Calculations on L12 Al3U (+1.5% [001] uniaxial strain) with HSE06 hybrid DFT (remark: not the ground state) yield a volume of 20.1 Å3/atom. In the lab, unstrained Al3U (Pm-3m) shows a volume of 19.23 Å³/atom (diffraction).

With PET-OMat-S (machine-learned potential), we obtain for PdZnO2 (R-3m) (remark: without LO-TO splitting) an ω_max(Γ) of 633 cm^-1.

Calculations on ScAgGa (P-62m) with DFT-LDA (remark: doubtful: it includes the strain energy of another functional's geometry) yield a heat of formation of -0.46 eV per atom.

Calculations on CoTaScSi2 (C2/m, no. 12) (at 4 GPa) with r2SCAN meta-GGA yield a density of electronic states g(E) within roughly 0.2 eV on either side of the Fermi level of 0.596 states/eV per atom.

Calculations on Cu2YO4 (I4_1/a, no. 88) (+3% biaxial strain parallel to (001)) with vdW-DF2 yield a magnetic moment of 0.13 μ_B/atom.

Calculations on Al2Ga2SbAs3 (P3m1, no. 156) with TASK yield a m_e* of 0.18 m_e.

With HSE12s, we obtain for Ni5Co3 (P4/mmm, no. 123) a calculated band gap of 0.00 eV.

Calculations on PbHg4Se5 (I-4m2) with DFT (PBEsol) yield a calculated band gap of 0.00 eV.

Calculations on WGeO4 (Pnna) (-2% biaxial strain in the (001) plane) with r2SCAN meta-GGA yield a m_e* of 1.49 m_e.

Calculations on HgCl2 (Cmc2_1, no. 36) with DFT-LDA yield a m_e* of 0.50 m_e.

Calculations on PdPtSi2 (P2_1/m, no. 11) (+3.6% biaxial strain parallel to (010)) with r2SCAN meta-GGA yield a density of electronic states g(E) within roughly 0.2 eV on either side of the Fermi level of 0.264 states/eV per atom and a direction-averaged in-plane stress σ_ip (positive for tension) of 6.497 GPa.

Calculations on Pt3Fe2Mo (P4/mmm, no. 123) with EAM (force field) yield a B_0 of 202 GPa.

With DFT (PBEsol), we obtain for Pd5VSi (P4/mmm, no. 123) a B_0 of 199 GPa.

With GLLB-SC, we obtain for Sc2CF2 (R-3m, no. 166) (remark: doubtful) a hole effective mass (harmonic mean over directions) of 1.228 m_e.

With DFT-LDA, we obtain for C7H3F2P (P2_1/m, no. 11) a m_e* of 2.63 m_e.

With DFT (PBEsol), we obtain for double perovskite Ba2FeMoO6 (Fm-3m) a volume of 12.9 Å3/atom. In the lab, it shows a volume of 13.13 Å³/atom (diffraction).